First-principles data

Ti<sub>7</sub>V<sub>2</sub>Sn<sub>2</sub>C<sub>8</sub> [P-3m1, #164], face: (0 1 7) by r2SCAN meta-GGA => weighted surface energy of the Wulff shape 1.00 J m-2, proportion of the equilibrium particle surface occupied by the dominant facet type 50 %, particle flatness (Wulff model) 2.67, Wulff shape elongation 1, sphericity of the Wulff shape 0.72, 5 nm particle formation energy -0.661 eV/atom
h-BN-type MgO by HSE06 hybrid DFT => volume 11.0 Å³ per atom [measured: MgO (Fm-3m): volume 9.34 Å³/atom (296 K, diffraction)]
KY<sub>2</sub>AgO<sub>5</sub> [P4/mbm, #127] by r2SCAN meta-GGA => calculated VBM–CBM gap 0.88 eV
Cs6TlPb5Br18 [P-1] by r2SCAN+rVV10 => modulus of elasticity in shear 7 GPa, Young's modulus 18 GPa
NbNi<sub>2</sub>Te<sub>3</sub> [P2<sub>1</sub>/m, #11] by r2SCAN+rVV10 => bulk elastic modulus 38 GPa
U3Zr2C5 [C2/m], neutral C vacancy, C-rich by r2SCAN meta-GGA => ΔE<sub>f</sub> 1.55 eV
Ni4Pt5 [C2/m] by r2SCAN meta-GGA => bulk elastic modulus 229 GPa
LiCa₃ErO₅ [Cc] by HSE06 hybrid DFT (remark: 4f levels left out) => calculated VBM–CBM gap 5.63 eV
Cu<sub>2</sub>HgGeTe<sub>2</sub>S<sub>2</sub> [Fmm2, #42], H<sub>i</sub> defect by the study of a defect (r2SCAN, against HSE06's band edges) => defect formation energy E<sub>f</sub> (E<sub>F</sub> at midgap, most favorable chemical potentials) 1.00 eV
BiO(NO<sub>3</sub>) [Ibca, #73] by optB86b-vdW => enthalpy of formation -0.85 eV/atom
Mg<sub>2</sub>NiN<sub>2</sub> [R-3m, #166] by r2SCAN+rVV10 (remark: the magnetic order is undecided) => max. atomic moment 1.22 Bohr magnetons, saturation magnetization 0.00 T
CuAlGe<sub>2</sub>P<sub>4</sub> [Pc, #7] by r2SCAN meta-GGA => enthalpy of formation -0.28 eV/atom
Lu2O2(CN2) [P-3m1] by GW (G0W0@r2SCAN) => calculated VBM–CBM gap 5.91 eV
A-type Y<sub>2</sub>O<sub>3</sub> [P-3m1, #164] by r2SCAN meta-GGA => volume 13.5 Å³ per atom [measured: Y2O3 (Ia-3): volume 14.90 Å³/atom (295 K, diffraction)]
TaPd<sub>12</sub>Al<sub>3</sub> [P4/mmm, #123] by r2SCAN meta-GGA => enthalpy of formation -0.61 eV/atom
HfNbO4 [I-4m2] by r2SCAN meta-GGA => ρ 6.75 g cm⁻³, formation energy with respect to competing phases 115 meV atom⁻¹, atomisation energy per atom 7.22 eV/atom